L12 UTl$_3$
functional: DFT (PBEsol)
unit-cell parameter a: 4.654 Å
theoretical density: 14.02 g cm⁻³
mean nearest-neighbor separation: 3.291 Å
experiment: a = 4.688 Å (AuCu3 type)

rhombohedral SrCrF$_6$ (R$\bar{3}$m, rhombohedral)
functional: DFT-LDA
theoretical bandgap energy: 0.00 eV

tetragonal ordered Zr$_{0.5}$Ti$_{0.5}$GeO$_4$ (I$\bar{4}$, tetragonal), under biaxial strain of -1.2% in the (001) plane
functional: HSE06 hybrid DFT
theoretical smallest valence-to-conduction band gap at the same k-point: 4.569 eV
E$_{strain}$: 4.605 meV/atom
average in-plane stress (tensile positive): -6.285 GPa

orthorhombic ordered VTa$_{0.5}$Nb$_{0.5}$O$_4$ (Pnc2, orthorhombic), pressure: 12 GPa
functional: DFT (PBEsol)
unit-cell parameter a: 4.759 Å
cell length b: 4.502 Å
c lattice constant: 11.33 Å
theoretical density: 6.889 g cm⁻³
mean nearest-neighbor separation: 1.935 Å
avg. NN distance at the V site (6 neighbors): 1.943 Å

orthorhombic WMn$_2$B$_4$ (Immm, orthorhombic), under biaxial strain of +1.5% in the (010) plane
functional: DFT (PBEsol)
unit-cell parameter a: 3.044 Å
cell length b: 3.033 Å
c lattice constant: 12.95 Å
theoretical density: 9.364 g cm⁻³
mean nearest-neighbor separation: 1.975 Å
min. W–1NN distance: 2.342 Å

orthorhombic AsBi$_3$Se$_2$Te$_4$ (Imm2, orthorhombic)
functional: DFT (PBEsol)
mean density of states in a window of roughly ±0.2 eV centred on E$_F$: 0.544 states/eV per atom

cubic Laves phase NpOs$_2$
functional: HSE06 hybrid DFT
magnetic moment per atom: 0.00 μ_B/atom
experiment: net moment = 0.147 μB/atom (extrapolated to zero field, by magnetisation measurements, on a polycrystal)

rhombohedral SrZrSb$_2$ (R$\bar{3}$m, rhombohedral)
functional: PET-OMAD-S (machine-learned potential)
formation energy from the elements: -0.84 eV atom⁻¹

BeCd3S4 (I-42m), +1% uniaxial strain along [110]
functional: HSE06 hybrid DFT
electron band mass: 0.21 m0

monoclinic HfZrTiTe$_6$ (Cm, monoclinic)
functional: TPSS
mean density of states in a window of roughly ±0.2 eV centred on E$_F$: 0.341 states/eV per atom

trigonal ordered SrCd$_{0.5}$Zn$_{0.5}$OTe (P3m1, trigonal)
functional: HSE06 hybrid DFT
mean atomic volume: 24.8 Å³ per atom

tetragonal ordered ZnSn$_{0.5}$Si$_{0.5}$P$_2$ (I$\bar{4}$, tetragonal)
functional: r2SCAN meta-GGA
bulk modulus: 82 GPa

Ni4In3Sn3 (P2/c)
functional: DFT (PBEsol)
mean density of states in a window of roughly ±0.4 eV centred on E$_F$: 0.411 states/eV per atom

Sr2TaO4 (I4/mmm)
functional: DFT-LDA
mean atomic volume: 14.0 Å³ per atom

monoclinic TaNbCN (C2, monoclinic)
functional: BLYP
remark: doubtful: it includes the strain energy of another functional's geometry
formation energy from the elements: -0.91 eV atom⁻¹

tetragonal La$_2$Pt$_2$Pd$_4$B (I4/mmm, tetragonal)
functional: r2SCAN meta-GGA
mean density of states in a window of roughly ±0.2 eV centred on E$_F$: 0.419 states/eV per atom

orthorhombic Ir$_3$Fe (Cmcm, orthorhombic), under biaxial strain of +1% in the (001) plane
functional: N12
magnetic moment per atom: 0.00 μ_B/atom

tetragonal CrMnPt$_4$Al$_2$ (P4/mmm, tetragonal)
functional: WC
remark: not the ground state
magnetic moment per atom: 0.93 μ_B/atom

tetragonal Hf$_4$CuAl (P4/mmm, tetragonal)
functional: PET-OMat-S (machine-learned potential)
formation energy from the elements: -0.20 eV atom⁻¹

hexagonal HfMoSi (P$\bar{6}$2m, hexagonal)
functional: DFT-LDA
mean density of states in a window of roughly ±0.2 eV centred on E$_F$: 1.027 states/eV per atom

orthorhombic La$_3$Rh$_2$ZnGa$_2$ (Amm2, orthorhombic)
functional: HSE12s
mean density of states in a window of roughly ±0.4 eV centred on E$_F$: 0.605 states/eV per atom

Fe3Rh2PtNi2 (Cm)
functional: PET-OMat-S (machine-learned potential)
wavenumber of the lowest-lying optical phonon at the Brillouin zone centre (negative if imaginary): 71.30 cm^-1

hexagonal CaAgBi (P6$_3$mc, hexagonal)
functional: HSE06 hybrid DFT
mean atomic volume: 26.8 Å³ per atom

triclinic SrAsP$_2$ (P$\bar{1}$, triclinic), using the BaAsP$_2$ cell parameters
functional: evGW0@PBEsol
theoretical bandgap energy: 1.24 eV